Computed values

tetragonal CaIr₂Sn₂ [P4/nmm, no. 129], (110)-oriented surface, 4.4 Å thick film by HISS+SOC (remark: doubtful) → electron work function 3.91 eV
tetragonal La₂Cu₄Zn₃In [P-4m2, no. 115] by DFT (r2SCAN) → unit cell dimension a 4.418 Å, cell length c 9.748 Å
trigonal NiAgAl₃ [P3m1, no. 156], neutral Ag vacancy, 45 atoms per supercell, pure elements as reference by DFT-PBEsol → formation enthalpy 0.63 eV
hexagonal RbAlPH [P6₃mc, no. 186] by PET-OMat-S (machine-learned potential) → modulus of rigidity (Hill average) 23.32 GPa, VRH Young's modulus 57.32 GPa, c11 80.02 GPa, c12 28.93 GPa, c13 14.84 GPa, c33 51.52 GPa
tetragonal BiSbO₄ [I4₁/a, no. 88] by DFT-PBEsol → ε_s 34.8; vs observed: BiSbO4 (C2/c): static permittivity 19.3 (powder, microwave dielectric measurement)
hexagonal SrMgGa₄ [P6/mmm, no. 191] by DFT-PBEsol → electronic DOS in a window of about ±0.2 eV centered on the Fermi energy 0.450 states/eV per atom
trigonal YScSe₂ [P-3m1, no. 164], neutral Sc-on-Y antisite, 36-atom simulation cell by DFT (r2SCAN) → mean outward NN displacement Δr around the defect -0.062 Å, greatest distance moved by any host atom 0.063 Å
monoclinic Mg₇In [C2/m, no. 12], neutral In vacancy, 32-atom simulation cell by r2SCAN+SOC → electronic DOS in a window of about ±0.4 eV centered on the Fermi energy 0.404 states/eV per atom
Ca2Pt4Zn3Ga [P-4m2], neutral Pt vacancy (site 1 of 3), 30-atom cell, from the pure elements by DFT (r2SCAN) → formation enthalpy 1.68 eV
rhombohedral Sc₄RuRh₂Sn [R-3m, no. 166] by r2SCAN+SOC → electronic DOS in a window of about ±0.4 eV centered on the Fermi energy 0.459 states/eV per atom
trigonal Ag₄CuIn [P3m1, no. 156], neutral Ag vacancy (site 4 of 4), 24-atom simulation cell by hybrid DFT (HSE06) → electronic DOS in a window of about ±0.4 eV centered on the Fermi energy 0.240 states/eV per atom
monoclinic ordered AuCuAl₁.₅In₀.₅Te₄ [C2, no. 5] by PET-OMat-S (machine-learned potential) → polycrystalline shear wave velocity 1.763 km/s, Debye temperature derived from elastic moduli 188.8 K
tetragonal YFeIrSi₂ [I-4m2, no. 119], (100)-oriented surface, 4.0 Å thick film by DFT (r2SCAN) → magnetic moment per atom 0.55 μB per atom
tetragonal FePtPdNi₅ [P4/mmm, no. 123], substitutional Al impurity at the Ni site (next to 4 Fe and 8 Ni), on 1 of 20 sublattice sites by PBEsol+DMFT → largest screened d-shell local moment in the paramagnetic phase 2.547 μ_B, highest instantaneous on-site magnetic moment of the d electrons 2.761 μ_B
Pt6Ni5Al [C2/m] by PET-OMat-S (machine-learned potential) → formation energy from the elements -0.29 eV atom⁻¹
tetragonal MgV₂Ga₄ [I4/mmm, no. 139], neutral Mg vacancy, 28-atom simulation cell by SOGGA11 → electronic DOS in a window of about ±0.4 eV centered on the Fermi energy 0.583 states/eV per atom